Simulation summary

| Compound | experimental value | Functional | Remark | Result |
|---|---|---|---|---|
| malayaite (CaSnSiO5) | a = 6.668 Å (X-ray diffraction, on the paper's own axes) | r²SCAN | - | lattice constant a 6.696 Å; lattice constant b 8.902 Å; lattice constant c 7.172 Å; cell angle β 113.50 degrees |
| CdI2-type MnI2 | - | r²SCAN | in its own antiferromagnetic order | net magnetic moment 0.0 μB/atom |